Formula; Symmetry; System; Theory; Remark; Result; measured
Cd5PbS6; Pm, No. 6; P_S defect (site 1 of 6), on 1 of 12 sublattice sites; LDA; -; "calculated largest Eg near the Fermi energy 0.745 eV; calculated E_LUMO − E_HOMO 0.000 eV"; -
Al2N6Sc3Y; Cm, No. 8; O_N defect (next to 1 Al and 5 Sc), with 4.17% oxygen; HSE; -; "calculated largest Eg near the Fermi energy 1.596 eV; calculated E_LUMO − E_HOMO 0.000 eV"; -
red lead (Pb3O4); -; Ge_Pb defect (6-fold site), on 1 of 12 sublattice sites; DD-r²SCANH; -; "calculated largest Eg near the Fermi energy 2.616 eV; calculated E_LUMO − E_HOMO 2.616 eV"; undoped Pb3O4 (red lead, P42/mbc): band gap = 2.25 eV
MgPbSe3Sn; P3m1, No. 156; neutral Mg_Sn defect, simulation box of 54 atoms; HSE; -; "calculated largest Eg near the Fermi energy 0.877 eV; calculated E_LUMO − E_HOMO 0.877 eV"; -
Cd2S3TeZn2; Pm, No. 6; Ga_Zn defect (next to 3 S and 1 Te), on 1 of 8 sublattice sites; HSE; -; "calculated largest Eg near the Fermi energy 1.145 eV; calculated E_LUMO − E_HOMO 0.000 eV"; -
Cu2STe2Zr; P-1, No. 2; -; HSE; -; "calculated largest Eg near the Fermi energy 0.827 eV; calculated E_LUMO − E_HOMO 0.827 eV"; -
AsIn4P3; Pmm2, No. 25; Se_As defect, on 1 of 4 sublattice sites; HSE; -; "calculated largest Eg near the Fermi energy 0.967 eV; calculated E_LUMO − E_HOMO 0.000 eV"; -
Cs3O4Re; I-42m, No. 121; Ba_Cs defect (site 1 of 2), on 1 of 12 sublattice sites; HSE; -; "calculated largest Eg near the Fermi energy 1.889 eV; calculated E_LUMO − E_HOMO 0.000 eV; total spin magnetic moment of the cell 1 μ_B; highest spin moment of any atom 0.402 μ_B"; -
Cd3Pb3S4Se2; Cm, No. 8; Al_Cd defect (next to 4 S), on 1 of 9 sublattice sites; HSE; -; "calculated largest Eg near the Fermi energy 1.462 eV; calculated E_LUMO − E_HOMO 0.000 eV"; -
Cd3ZnSe4; Pm; neutral Cd vacancy (site 3 of 3), 32-atom cell; r²SCAN; -; "calculated largest Eg near the Fermi energy 1.304 eV; calculated E_LUMO − E_HOMO 0.000 eV"; -
CaN2Sn; R-3m, No. 166; -; r²SCAN; -; "calculated largest Eg near the Fermi energy 2.132 eV; calculated E_LUMO − E_HOMO 2.132 eV"; band gap = 2.3 eV (UV-vis diffuse reflectance)
MgO10P2V2; C2/m, No. 12; -; r²SCAN0; doubtful; calculated largest Eg near the Fermi energy 4.835 eV; -
CsOsNO3; Pnma; F substituting for O (3-fold site), 1 in 12; CAM-B3LYP; doubtful; calculated largest Eg near the Fermi energy 5.834 eV; -
RbNa2Bi; Pmmn; -; HSE; -; "calculated largest Eg near the Fermi energy 0.248 eV; calculated E_LUMO − E_HOMO 0.248 eV"; -
Ca2O4Zr; Pbam, No. 55; -; DD-PBE0; -; "calculated largest Eg near the Fermi energy 6.391 eV; calculated E_LUMO − E_HOMO 6.391 eV"; -
Cs2CoS2F; P-3m1; -; evGW0@r²SCAN; -; "calculated largest Eg near the Fermi energy 1.952 eV; calculated E_LUMO − E_HOMO 1.952 eV"; -